Simulation summary

FeCo2Ni (P4mm) by MEAM (force field) -> volume 11.3 Å³/atom
monoclinic Sr<sub>8</sub>RhAu<sub>2</sub> (C2/m, no. 12) by PET-MAD-S 1.6 (machine-learned potential) -> volume 41.0 Å³/atom
monoclinic Bi<sub>2</sub>Sb<sub>2</sub>S<sub>2</sub>TeSe<sub>3</sub> (Cm, no. 8) by rev-vdW-DF2 -> volume 28.1 Å³/atom
orthorhombic RbSc<sub>2</sub>F<sub>7</sub> (Cmmm, no. 65) by PBEsol -> volume 14.2 Å³/atom
rhombohedral Sr<sub>3</sub>Pt (R-3c, no. 167) by r2SCAN -> volume 42.9 Å³/atom
tetragonal Ca<sub>4</sub>Zn<sub>2</sub>N<sub>2</sub>BiSb (I4/mmm, no. 139) by PBEsol -> volume 19.8 Å³/atom
monoclinic Mo<sub>5</sub>WIr<sub>4</sub>Ni<sub>2</sub> (Cm, no. 8) by r2SCAN -> volume 14.3 Å³/atom
monoclinic AuClF (C2/c, no. 15) by HSE06+D3(BJ) -> volume 19.8 Å³/atom
monoclinic SrAl<sub>2</sub>TiO<sub>6</sub> (C2/c, no. 15) by MACE-MPA-0 (machine-learned potential) -> volume 13.6 Å³/atom
monoclinic Ga<sub>2</sub>AlInSe<sub>6</sub> (Cm, no. 8) by rev-vdW-DF2 -> volume 24.6 Å³/atom
cubic Fe<sub>12</sub>SiGe<sub>3</sub> (Pm-3m, no. 221) by SevenNet-0 (machine-learned potential) -> volume 11.6 Å³/atom
tetragonal Rh<sub>3</sub>Pt (I4/mmm, no. 139) by r2SCAN -> volume 14.1 Å³/atom
LaCu2P2 (P4/nmm) by PET-MAD-S 1.6 (machine-learned potential) -> volume 16.7 Å³/atom
rhombohedral Sc<sub>2</sub>Ni<sub>3</sub>Cu<sub>3</sub> (R32, no. 155) by PBEsol -> volume 13.2 Å³/atom
tetragonal Sc<sub>6</sub>Pd<sub>4</sub>CuAg (I4/mmm, no. 139) by r2SCAN -> volume 18.2 Å³/atom
BeZn3Te4 (I-42m) by HSE06 -> volume 27.2 Å³/atom
RbMgSbBr6 (P312) by r2SCAN -> volume 37.2 Å³/atom
monoclinic Pd<sub>3</sub>NiSi<sub>2</sub>Ge<sub>2</sub> (Pm, no. 6) by r2SCAN -> volume 14.8 Å³/atom
monoclinic MnPtNi<sub>4</sub> (P2/m, no. 10) by r2SCAN -> volume 11.9 Å³/atom
monoclinic MgMoSe<sub>4</sub> (P2/c, no. 13) by AM05 -> volume 23.2 Å³/atom
hexagonal YRh<sub>2</sub>Sn (P6<sub>3</sub>/mmc, no. 194) by PET-OMAD-S (machine-learned potential) -> volume 18.9 Å³/atom
orthorhombic In<sub>3</sub>Al<sub>2</sub>As<sub>3</sub>Sb<sub>2</sub> (Imm2, no. 44) by HSE06 -> volume 28.6 Å³/atom
monoclinic BaNb<sub>2</sub>O<sub>6</sub> (C2/m, no. 12) by r2SCAN -> volume 15.7 Å³/atom; vs measured: BaNb2O6 (P21/c): volume = 13.86 Å³/atom (diffraction)
orthorhombic Sn<sub>4</sub>As<sub>3</sub>Se (Cmmm, no. 65) by r2SCAN -> volume 24.5 Å³/atom